Calculated properties

Compound  Space group  System  experiment  Method  Volume per atom [Å³/atom]
LiZrIrNi  F4̄3m, #216  -  -  r2SCAN-L  14.9
TiIn  P4/mmm  -  -  GAM  19.5
SbGa₃P₃As  R3m, #160  -  -  DFT (LDA)  22.4
ZnHg₃Se₂STe  Pm, #6  -  -  DFT-PBEsol  27.5
magnesium metatitanate (MgTiO₃)  Cmc2₁, #36  -  MgTiO3 (R-3): volume = 10.25 Å³/atom (diffraction)  DFT-PBEsol  10.3
Ca₂IrRhN₂  Pmmm, #47  -  -  PET-OMat-S (machine-learned potential)  16.6
MgNi₂Al  P6₃/mmc, #194  -  -  MS-B86bl  13.9
Nb₂CoAl₈  P4/mmm, #123  -  -  DFT-PBEsol  15.3
1T-palladium diselenide  -  uniaxially strained by -2% along [0001]  unstrained PdSe2 (Pbca): volume = 21.20 Å³/atom (diffraction)  DFT-PBEsol  19.0
Ta₂Ti₂MoP₅  P6̄m2, #187  -  -  DFT-PBEsol  15.0
MgCa₂S₃  Immm, #71  -  -  DFT-PBEsol  20.7
ceria (CeO2)  Fm-3m  +1.6% uniaxial strain along [110]  unstrained CeO2 (Fm-3m): volume = 13.20 Å³/atom (diffraction)  DFT-PBEsol  13.2
K₂PbF₂Cl₂  I4/mmm, #139  -  -  r2SCAN+rVV10+SOC  25.8
Cu₂SnCl₆  R3̄, #148  -  -  HSE06+D3  24.1
ScZrGa₄  F4̄3m, #216  -  -  r2SCAN+SOC  17.1
HfSe  P6̄m2, #187  -  -  DFT-PBEsol  18.7
ZrNb₂N  P4/nmm, #129  -  -  DFT-PBEsol  15.0
Mg₂Y₆Ga₃Si  I4mm, #107  -0.8% (001) biaxial strain  -  HISS  23.7
Ag₅Zn  P6̄m2, #187  -  -  DFT-HSE06  17.3
MgNbVO2F8  Cm  +2.4% uniaxial strain along [100]  -  BEEF-vdW  16.1
Li3TaO4  I-42m  -  Li3TaO4 (C2/c): volume = 9.43 Å³/atom (293 K, diffraction)  AM05  11.6
Rb₃TeH  Pm3̄m, #221  -  -  r2SCAN+rVV10  34.1
KNaLi₂Be₄P₄  C2/m, #12  -  -  vdW-DF2  17.2
Mg2TeSe  Pmc21  -  -  PET-OMat-S (machine-learned potential)  30.5